First-principles data

Mo2SiP (P4mm) / r²SCAN-L / average volume per atom 14.0 Å3/atom
wurtzite ZnO (P63mc) / HSE12s / calculated VBM–CBM gap 2.96 eV [expt.: band gap 3.4 eV (298 K)]
cubic Cs2AuBr (#225) / DFT (PBEsol) / calculated VBM–CBM gap 3.01 eV
monoclinic BiInS3 (#11), (010) plane strained biaxially by -1.6% / hybrid DFT (HSE06) / calculated min. direct gap 2.285 eV [expt.: BiInS3 (Pnma): band gap 1.3 eV (film, 500 nm, optical absorption)]